Calculated properties

r2SCAN gives ThAu₂Si₂ (I4/mmm, #139) a ΔEf of -0.57 eV atom⁻¹.
r2SCAN+rVV10 gives ZnIn₂SnAs₄ (I4̄2m, #121) a ΔEf of -0.30 eV atom⁻¹.
r2SCAN gives Pd7In (I4/mmm) a ΔEf of -0.25 eV atom⁻¹.
r2SCAN predicts that Mg₂Mo₃O₈ (P6₃mc, #186) has a ΔEf of -2.43 eV atom⁻¹.
r2SCAN predicts that SrNiSn₃ (I4mm, #107) has a ΔEf of -0.44 eV atom⁻¹.
r2SCAN+rVV10 predicts that NaAlSe₂ (I4/mcm, #140) has a ΔEf of -1.20 eV atom⁻¹.
r2SCANh gives Ag₁₆TiSi₇S₂₄ (P1, #1) a ΔEf of -0.54 eV atom⁻¹.
r2SCAN predicts that CaZn₃ (Cmcm, #63) has a ΔEf of -0.27 eV atom⁻¹.
r2SCAN gives β′-AgZn a ΔEf of -0.03 eV atom⁻¹. When it is measured, the formation enthalpy is -13 kJ/mol, or -0.068 eV/atom.
r2SCAN+rVV10 predicts that SnO (Cmcm, #63) has a ΔEf of -1.23 eV atom⁻¹. In experiments on SnO (P4/nmm), the formation enthalpy is -68.4 kcal/mol (single crystal, 298 K).
r2SCANh predicts that Cu₂CdIn₂Se₅ (Cm, #8) has a ΔEf of -0.64 eV atom⁻¹.
r2SCAN predicts that CeNiPb (F4̄3m, #216) has a ΔEf of -0.51 eV atom⁻¹.
r2SCAN+rVV10 predicts that RhSn2 (I4/mcm) has a ΔEf of -0.40 eV atom⁻¹.
HSE06 predicts that Ag₂MgGeS₄ (I4̄, #82) has a ΔEf of -0.65 eV atom⁻¹.
r2SCAN0 gives Ca7Mg24CrO32 (C2/m) a ΔEf of -2.93 eV atom⁻¹.
B3LYP gives Lu₇Bi₈RhO₃₂ (C2, #5) a ΔEf of -1.88 eV atom⁻¹.
r2SCAN+rVV10 gives In₃₁RuTe₁₆Se₃₂ (Cm, #8) a ΔEf of -0.54 eV atom⁻¹.
r2SCAN0 gives Pd₈Pt₇NbF₄₈ (R3̄, #148) a ΔEf of -1.81 eV atom⁻¹.
r2SCAN gives double perovskite Sr₂LuNbO₆ a ΔEf of -3.40 eV atom⁻¹.
HSE06 predicts that La8Sc7VO24 (P-1) has a ΔEf of -3.62 eV atom⁻¹.
r2SCAN gives LiY₂Si₂ (P4/mbm, #127) a ΔEf of -0.71 eV atom⁻¹.
r2SCAN predicts that Pd3Pb2P (Cmc21) has a ΔEf of -0.38 eV atom⁻¹.
r2SCAN gives Tl2Cu2SnTe4 (Ibam) a ΔEf of -0.21 eV atom⁻¹.
r2SCAN+rVV10 gives Au₂SnSe₃ (Cc, #9) a ΔEf of -0.13 eV atom⁻¹.
r2SCAN predicts that TiO(SO₄) (Pnma, #62) has a ΔEf of -2.21 eV atom⁻¹. In experiments on TiO(SO4) (phase not stated), the formation enthalpy is -1637 kJ/mol (298 K).
HSE06 gives chalcopyrite CuAlS₂ (I4̄2d, #122) a ΔEf of -0.99 eV atom⁻¹.
HSE06+D3 predicts that Cu₂CdGeTe₂Se₂ (C2, #5) has a ΔEf of -0.30 eV atom⁻¹.
r2SCAN predicts that Y₂ScRu (Pnma, #62) has a ΔEf of -0.32 eV atom⁻¹.
r2SCAN+rVV10 gives K2AuBi (Cmcm) a ΔEf of -0.50 eV atom⁻¹.
r2SCAN+rVV10 gives SiTe (C2/m, #12) a ΔEf of 0.04 eV atom⁻¹.
HSE06 gives Na₁₂Co₄NbO₄(CO₃)₄(PO₄)₃ (P1, #1) a ΔEf of -2.01 eV atom⁻¹.
r2SCAN+D4 predicts that Bi₂AsS₂ (P1̄, #2) has a ΔEf of -0.13 eV atom⁻¹.